GGA-PBEsol gives InScZnO4 in R3m (+1.6% biaxial strain in the (11-20) plane, other dimensions held) a nearest-neighbor distance averaged over all atoms of 2.050 Å, a shortest O–neighbor distance in the first coordination shell of 1.978 Å and a maximum first-shell O–neighbour separation r_max of 2.269 Å. MS2 gives tetragonal InAgTe2 in P-4m2, No. 115 (at 1.5 GPa) (remark: doubtful: so small a gap may close between the k-points) a calculated band gap of 0.08 eV. As measured, InAgTe2 (I-42d) at ambient pressure has a band gap of 1.0 eV (bulk). r2SCAN+rVV10 gives orthorhombic SnGeSi2O8 in Pmmm, No. 47 a calculated smallest valence-to-conduction band gap at the same k-point of 3.081 eV. GGA-PBEsol gives tetragonal CdCu2SiSe4 in I-4, No. 82 (+2.4% biaxial strain in the (001) plane, other dimensions held) (remark: doubtful: the gap is so narrow that the bands may be inverted) a me* of 0.05 m₀. LDA predicts that Cr2F5 in C2/c has a lattice parameter a of 7.572 Å, a length of lattice vector b of 7.224 Å, a lattice parameter c of 6.978 Å, a calculated density of 4.027 g/cc, a nearest-neighbor distance averaged over all atoms of 1.893 Å and a conventional unit-cell parameter β of 120.7 degrees. In experiments on it, a = 7.773, b = 7.54, c = 7.44 Å (single crystal, 295 K, single-crystal diffraction, on the paper's own axes). GGA-PBEsol gives CsCl-type GaNi (-1% biaxial strain in the (110) plane) a mean atomic volume of 11.7 Å3/atom. In the lab, unstrained GaNi (Pm-3m) shows a volume of 12.09 Å³/atom (diffraction). GGA-PBE gives orthorhombic ordered Hf0.75Ti0.25O2 in Immm, No. 71 (+1.5% biaxial strain in the (001) plane) a calculated band gap of 2.43 eV. MACE-MPA-0 (machine-learned potential) predicts that tetragonal VHf4C5 in I4/mmm, No. 139 has an incompressibility of 267 GPa.